Simulation summary

Calculations on tetragonal Ti2Ag in I4/mmm with r²SCAN+SOC yield a formation energy from the elements of -0.06 eV per atom. Experimentally, it has a formation enthalpy of -6.901 kJ/mol, or -0.02384 eV/atom (powder, direct synthesis calorimetry). With r²SCAN+SOC, we obtain for orthorhombic Mo4IrPt3 in Amm2 a formation energy from the elements of -0.35 eV per atom. With PET-OMAD-S (machine-learned potential), we obtain for AgGaSe2 in Pmn21 a formation energy from the elements of -0.34 eV per atom. When AgGaSe2 (I-42d) is measured, the formation enthalpy is -239.4 kJ/mol (298 K, EMF). Calculations on monoclinic Ag2ThAu2Se4 in C2/m with r2SCAN meta-GGA yield a formation energy from the elements of -0.63 eV per atom.